First-principles data

We ran SevenNet-0 (machine-learned potential) on tetragonal Zn<sub>2</sub>GeO<sub>4</sub> in I-42d, #122 and found that its volume is 12.6 Å³ per atom. As measured, Zn2GeO4 (R-3) has a volume of 13.41 Å³/atom (diffraction).
When orthorhombic Rb<sub>2</sub>CuAuI<sub>4</sub>Br<sub>2</sub> in Fmmm, #69 is calculated with DFT (r2SCAN), the hole mass (harmonic mean over directions) is 0.285 m_e.
When orthorhombic K<sub>3</sub>NbO<sub>2</sub>Se<sub>2</sub> in Fmm2, #42 is calculated with rMS-RPBEl, the energy of formation is -1.69 eV per atom.
When the (11-20) surface of YHfPt4Ga2 in P-6m2 (6.4 Å film) is calculated with DFT-PBEsol, the surface energy is 1.70 J/m².
When a neutral Zr antisite on the Hf site (Zr<sub>Hf</sub>) (next to 4 S) in monoclinic Hf<sub>3</sub>ZrS<sub>7</sub>Te in Pm, #6 (cell size N<sub>atoms</sub> = 24) is calculated with DFT (r2SCAN) (remark: doubtful: the average over energy may be far from the value at the Fermi level itself, and can even change the other way), the density of states within about 0.4 eV of the Fermi level is 0.127 states/eV per atom.
We ran PBEsol+D3(BJ) on monoclinic CdHgZn<sub>2</sub>Se<sub>4</sub> in Pm, #6 and found that its energy of formation is -0.40 eV per atom.
When cubic SrCaSn in F-43m, #216 is calculated with hybrid DFT (HSE06), the volume is 39.3 Å³ per atom. When SrCaSn (Pnma) is measured, the volume is 35.12 Å³/atom (diffraction).
We ran hybrid DFT (HSE06) on a slab cut parallel to the (11-20) plane of Ti<sub>2</sub>GaN (around 9 Å in thickness, indices relative to the ordered structure's axes, outermost Ti exchanged for Fe) and found that its density of states within about 0.2 eV of the Fermi level is 0.252 states/eV per atom, its spin polarisation near the Fermi level is -5.47 % and its largest spin moment on one atom is 2.737 μB.
We ran BEEF-vdW on the (110) face of cubic AuSb in Fm-3m, #225 (10.0-Å-thick slab) and found that its work function is 4.92 eV.
We ran DFT-PBEsol on tetragonal Pd<sub>5</sub>CuAs in P4/mmm, #123 and found that its density of states within about 0.4 eV of the Fermi level is 0.653 states/eV per atom.
When monoclinic Ag<sub>2</sub>GeS<sub>3</sub> in P2<sub>1</sub>/c, #14 is calculated with MACE-MPA-0 (machine-learned potential), the volume is 23.9 Å³ per atom. Experimentally, Ag2GeS3 (Cmc21) has a volume of 22.06 Å³/atom (diffraction).
When the (10-11) face of trigonal Sc<sub>2</sub>Hf<sub>3</sub>N<sub>4</sub> in P-3m1, #164 (5.4-Å-thick slab) is calculated with DFT (r2SCAN), the theoretical band gap is 0.00 eV.
When Cd substituting for Mo in MoAl5 in P6322 (1 in 6) is calculated with hybrid DFT (HSE06), the density of states within about 0.4 eV of the Fermi level is 0.239 states/eV per atom.
We ran hybrid DFT (HSE06) on a neutral vacant S site (Vac<sub>S</sub>) (site 2 of 4) in monoclinic CdHgSSe in Cm, #8 (32-site supercell, all Δμ = 0 relative to the elemental phases) and found that its defect formation energy is 1.76 eV.
We ran MACE-MPA-0 (machine-learned potential) on the (110) face of tetragonal FeNi<sub>5</sub> in P4/mmm, #123 (3.5-Å-thick slab) and found that its surface energy is 2.16 J/m².
We ran hybrid DFT (HSE06) on a neutral H interstitial in SrPb2SnTe4 in P4/mmm (32-atom cell) and found that its theoretical widest gap near the Fermi level is 0.289 eV and its theoretical gap between filled and empty levels is 0.000 eV.
We ran DFT-PBEsol on monoclinic Sr<sub>2</sub>Pd<sub>2</sub>Si<sub>3</sub>Ge<sub>3</sub> in C2, #5 and found that its volume is 19.1 Å³ per atom.
We ran PET-OMAD-S (machine-learned potential) on the (110) face of tetragonal Mg<sub>5</sub>Rh<sub>4</sub>Pd in P4/mmm, #123 (6.6-Å-thick slab) and found that its surface energy is 1.61 J/m².
When Pd10Pb2BiSb in I4/mmm is calculated with MACE-MPA-0 (machine-learned potential), the bulk modulus is 111 GPa.
We ran DFT (r2SCAN) on a substitutional Cd impurity at the In site (Cd<sub>In</sub>) (site 2 of 2) in rhombohedral Sc<sub>3</sub>In<sub>2</sub>Al<sub>3</sub>N<sub>8</sub> in R3m, #160 (25% Cd-doped) (remark: doubtful) and found that its net spin moment of the cell is 0.442 μB and its largest spin moment on one atom is 0.420 μB.
We ran DFT-PBEsol on a neutral vacant O site (Vac<sub>O</sub>) (next to 1 Cu and 1 Ru) in trigonal Ba<sub>3</sub>RuCu<sub>2</sub>O<sub>9</sub> in P-3m1, #164 (cell size N<sub>atoms</sub> = 30) and found that its density of states within about 0.4 eV of the Fermi level is 0.450 states/eV per atom, its spin polarisation near the Fermi level is 35.38 %, its net spin moment of the cell is 3.413 μB and its largest spin moment on one atom is 0.891 μB.
We ran r²SCAN+SOC on a substitutional Mg impurity at the Na site (Mg<sub>Na</sub>) in cubic NaInGe in F-43m, #216 (1 out of 8) and found that its density of states within about 0.4 eV of the Fermi level is 0.151 states/eV per atom.
When a neutral vacant Au site (Vac<sub>Au</sub>) (next to 4 Ag and 8 Au) in tetragonal Au<sub>3</sub>Ag<sub>2</sub> in I4/mmm, #139 (cell size N<sub>atoms</sub> = 25) is calculated with DFT (r2SCAN), the density of states within about 0.4 eV of the Fermi level is 0.246 states/eV per atom.
When a substitutional Mg impurity at the In site (Mg<sub>In</sub>) (12-fold site) in rhombohedral NiIn<sub>4</sub> in R-3m, #166 (1 out of 28) is calculated with hybrid DFT (HSE06), the density of states within about 0.4 eV of the Fermi level is 0.359 states/eV per atom.